First-principles data

In2GaAl2P5 (Cm), neutral In-on-Al antisite (site 1 of 2), 30-atom cell, from the pure elements / DFT-LDA (remark: doubtful: it includes the strain energy of another functional's geometry) / defect formation energy 0.66 eV
SnSi3 (P-6m2, No. 187), neutral tin vacancy defect (VSn), 32-atom simulation cell / r2SCAN meta-GGA / mean outward shift of the defect site's first shell of neighbours -0.825 Å / largest shift of a host atom 2.867 Å
TiCuAl3 (P3m1, No. 156) / DFT (PBEsol) / computed band gap 0.00 eV
rhombohedral bismuth selenide, 2D form, layer count 1 / HSE06@PBE / computed smallest direct gap 1.756 eV; vs experiment: Bi2Se3 (tetradymite-type, 2 quintuple layers, R-3m): optical gap 0.8 eV (few layers, film, 2 layers, optical absorption)
Hf2Se3S (P-3m1, No. 164) / PBE+D3(BJ) / shear modulus (Hill average) 27.08 GPa / Young's modulus (Hill average) 65.35 GPa / elastic constant C11 126.2 GPa / elastic constant C12 24.19 GPa / elastic constant C13 8.50 GPa / elastic constant C33 45.00 GPa
PdNiSi2(001) (P2_1, No. 4), thickness t = 13.9 Å / DFT (PBEsol) / computed band gap 0.00 eV
SnO (tin monoxide) (Pmn2_1, No. 31), 2D form, 3-layer / DFT-LDA (remark: doubtful: this method may have relaxed the cell to another structure than the given one) / mean electron mass 0.25 m_e
Mg5ZnO6(100) (C2/m, No. 12), thickness t = 4.5 Å / PW91 / electron affinity 3.06 eV
InAl2P2As(100) (Imm2, No. 44), thickness t = 8.0 Å / HSE06@PBE / ionization energy 5.86 eV
SiGe5N8 (I-4) / DFT (PBE) (remark: doubtful: it includes the strain energy of another functional's geometry) / energy of formation -0.08 eV/atom
Tl3Cl2I (P-6m2), neutral Tl vacancy (7-fold site), 24-atom cell, from the pure elements / DFT-LDA (remark: doubtful: it includes the strain energy of another functional's geometry) / defect formation energy 1.90 eV
rock salt barium sulfide (Fm-3m, No. 225), substitutional lanthanum impurity at the barium site (LaBa), doped with 6.25% lanthanum / r2SCAN meta-GGA (remark: doubtful) / net spin moment of the cell 0.151 μB / largest spin moment on one atom 0.012 μB